| Formula | Space group | System | Functional | Calculated bandgap energy [eV] | experiment |
|---|---|---|---|---|---|
| As₃O₁₂Pb₂Sb | P312, #149 | - | LDA | 1.9 | - |
| SiSn | Cm, #8 | - | HSEsol | 0.3 | - |
| CHfNNb | R3m, #160 | - | LDA | 0.0 | - |
| AlBN₂ | Amm2, #38 | - | rVV10 | 2.9 | - |
| alpha-germanium monotelluride | - | - | GGA-PBEsol | 0.4 | optical gap = 0.8 eV (crystalline, approximate absorption edge, probably Burstein-shifted above the true gap) |
| trilithium bismuthide(101̄0) surface | P6₃/mmc, #194 | 8.3 Å film | GLLB-SC | 0.6 | bulk Li3Bi (Fm-3m): band gap = 0.7 eV (thermal gap) |
| 3C-aluminium nitride(110) surface | - | 6.2 Å film | r²SCAN | 3.0 | bulk AlN (zincblende, F-43m): band gap = 5.34 eV |
| Se₂SnZn | R3m, #160 | 2D sheet, 3 layers | PBE0@PBE | 1.4 | - |
| S₄SnTi(110) surface | Imma, #74 | 10.2 Å film | HSE | 1.7 | - |
| LaNi₂P₂(100) surface | I4/mmm, #139 | 6.0 Å film | LDA | 0.0 | bulk LaNi2P2 (I4/mmm): band gap = 0 eV (metallic, no gap) |
| RbAuI3 | C2/m | - | HSE06@PBE | 1.2 | band gap = 1.11 eV (distorted double perovskite, monoclinic, powder absorption spectroscopy) |
| Ge₃Si₅ | Cm, #8 | - | HSE03 | 0.5 | - |
| Tl3VSe4 | I-43m | - | LDA | 1.5 | - |
| antifluorite Na2Se | Fm-3m | - | HSE06@PBE | 2.9 | - |
| CdHgTe₂(112̄0) surface | P3m1, #156 | 11.7 Å film | HSE | 1.5 | - |
| MgO₂Zn(101̄0) surface | R3̄m, #166 | 5.2 Å film | PBE0@PBE | 3.0 | Mg0.5Zn0.5O (alloy): band gap = 4.5 eV (film) |
| CdSe₂Zn(112̄0) surface | P3m1, #156 | 4.2 Å film | HSE06@PBE | 3.2 | bulk CdSe2Zn (alloy, F-43m): band gap = 2.1 eV (experimental value quoted from Adachi's 2009 compilation) |
| AlGaInSb₃ | Cm, #8 | - | r²SCAN | 0.5 | - |
| CrCo | - | (110) film, about 9 Å thick ({100} on the underlying cubic axes), with Nb for the outermost Cr | GGA-PBE | 0.0 | - |
| Cd₂Mg₂S₃Se₂Zn | P1, #1 | - | r²SCAN | 2.1 | - |
| O₄RuTi(100) surface | P4̄2₁m, #113 | 4.7 Å film | LDA | 0.0 | - |
| zirconium(IV) sulfide | P2₁/c, #14 | - | PBE0@PBE | 2.2 | ZrS2 (phase not stated): band gap = 1.68 eV (single crystal, 298 K, indirect, E perpendicular to c, optical transmission) |
| chalcopyrite magnesium silicon arsenide(110) surface | I4̄2d, #122 | 10.5 Å film | WC | 0.9 | bulk MgSiAs2 (I-42d): band gap = 1.83 eV |
| NiClI | R3m | sheet, 2 layers | LDA (VWN)+U | 0.5 | - |
| GeNiTi(100) surface | Pnma, #62 | 9.2 Å film | r²SCAN | 0.0 | - |
| GeO₄Si(001) surface | P2₁/c, #14 | 7.0 Å film | HSE06@PBE | 4.8 | - |
| AlGaIn₃P₅(112̄0) surface | R3m, #160 | 6.1 Å film | r²SCAN | 0.9 | - |
| 2H-tin(IV) sulfide | - | 2D sheet, 3 layers | PBE+D3 | 1.3 | SnS2 (P-3m1): band gap = 2.27 eV (monolayer) |
| KLi₄O₅Ta | P1̄, #2 | - | GGA-PBEsol | 4.6 | - |
| InGaO3 | R-3 | (0001) surface, 14.1 Å film | HSE06@PBE | 3.3 | bulk InGaO3 (β-Ga2O3 type, C2/m): band gap = 3.3 eV (approximate) |
| RuIr | P-6m2 | (11-20) surface, 4.1 Å film | BLYP | 0.0 | - |
| AlN₂Sc | P4/mmm, #123 | - | GGA-PBE | 0.8 | - |